KBe2(BO3)F2 [R32], start: r²SCAN
functional: GW (G0W0@r²SCAN)
theoretical band gap: 10.13 eV
observed: optical gap = 8.43 eV (UV absorption edge)

Gd4Ni3Ru3Ga2 [C2/m, No. 12]
functional: r²SCAN
largest atomic moment: 7.14 μB
magnetisation: 1.59 T
size of the spin polarisation at Fermi level: 25 %

NbMoCl6 [C2, No. 5]
functional: r²SCAN+U
formation energy: -1.36 eV per atom

TaReGe [Ima2, No. 46]
functional: r²SCAN
formation energy: -0.22 eV per atom

Mg2Zr2C [P-3m1, No. 164]
functional: r²SCAN
formation energy: -0.45 eV per atom

KDy2NiO5 [Immm]
functional: r²SCAN+U
density: 7.10 g/cm³
energy above competing phases: 22 meV/atom
states at Fermi level: 0.27 per eV per atom

LaMg2Ni [Cmcm, No. 63]
functional: GGA-PBE
net magnetic moment: 0.00 μB per atom

SnO [Pmn2_1, No. 31]
functional: DD-r²SCANH with spin-orbit coupling
excess of the least direct gap over the band gap by DD-r2SCANH: 0.69 eV

K4HfMn2As4 [I-42m, No. 121]
functional: r²SCAN+rVV10
largest atomic moment: 4.23 μB
magnetisation: 0.00 T
lead of parallel spins over the best other order: -61 meV per magnetic atom

LuCoPb [P-62m, No. 189], no spin
functional: r²SCAN
volume: 19.4 Å³ per atom

CsNaThF6 [Amm2, No. 38]
functional: HSE
theoretical least direct gap: 7.16 eV
density: 4.17 g/cm³

Gd3GaBr3 [Pm-3m, No. 221]
functional: r²SCAN
shear modulus: 32 GPa
Young's modulus: 79 GPa

RbTlO2 [R-3m, No. 166]
functional: HSE
theoretical band gap: 2.04 eV

K2SrSnI6 [P2_1/m, No. 11]
functional: r²SCAN
volume: 56.6 Å³ per atom

Pb2OF2 [P4_2/nmc, No. 137]
functional: GGA-PBE
formation energy: -1.87 eV per atom

Zn2CrO4 [I-42d, No. 122]
functional: r²SCAN+U
volume: 12.1 Å³ per atom